| Formula | Symmetry | lab value | Theory | Volume [Å³/atom] |
|---|---|---|---|---|
| rutile hafnium(IV) oxide | P42/mnm | HfO2 (P21/c): volume = 11.53 Å³/atom (diffraction) | PET-MAD-S 1.6 (machine-learned potential) | 12.5 |